orthorhombic silicon diselenide, -0.75% biaxial strain in the (001) plane / PBEsol+D3 (remark: doubtful: it relaxed to a cell whose proportions differ from the given one's by over 8%) / V/N: 25 Å³ per atom [observed: unstrained SiSe2 (Ibam): volume 28.28 Å³/atom (diffraction)]